Calculated properties

Sn3S5Se (P3m1, #156)
functional: PET-MAD-S 1.6+D3(BJ) (machine-learned potential)
frequency of the lowest Γ-point optical mode (negative values denote imaginary frequencies): 23.70 cm^-1

Sc2In3BN6 (Cm, #8)
functional: WC
calculated minimum direct band gap: 1.022 eV

CsBr (P6_3/mmc, #194)
functional: WC
calculated minimum direct band gap: 4.649 eV
expt.: CsBr (Pm-3m): band gap = 7.3 eV

Ga2NP (P3m1, #156), biaxially strained by -1% in the (0001) plane
functional: PBE
near-Fermi-level density of states (DOS, window half-width ≈ 0.2 eV): 0.089 states/eV per atom
strain energy E_s: 2.269 meV atom⁻¹
mean in-plane stress (negative in compression): -2.209 GPa

MoAg (Cmmm)
functional: PBE
average volume per atom: 16.6 Å³ per atom

ZnSe, biaxially strained by +2% in the (111) plane
functional: PET-OMat-S (machine-learned potential)
average volume per atom: 24.3 Å³ per atom
expt.: unstrained ZnSe (F-43m): volume = 22.76 Å³/atom (diffraction)

Ag3VF8 (Cmcm, #63)
functional: PBE+U
average volume per atom: 16.0 Å³ per atom

ordered Sc0.8In0.2N (I4/m, #87), biaxially strained by -1% in the (001) plane
functional: PBEsol
strain energy E_s: 3.156 meV atom⁻¹
mean in-plane stress (negative in compression): -4.451 GPa

KScSn2O6 (Amm2, #38)
functional: LDA
average volume per atom: 12.9 Å³ per atom

PbCdTe2 (Cm)
functional: LDA
average Fermi velocity: 3.606 10⁵ m/s

PdNiGeSi (Pmm2, #25)
functional: optB86b-vdW
near-Fermi-level density of states (DOS, window half-width ≈ 0.2 eV): 0.306 states/eV per atom
average Fermi velocity: 6.206 10⁵ m/s

ordered AlP0.25As0.75 (Amm2, #38)
functional: PBE0@PBE
calculated minimum direct band gap: 2.690 eV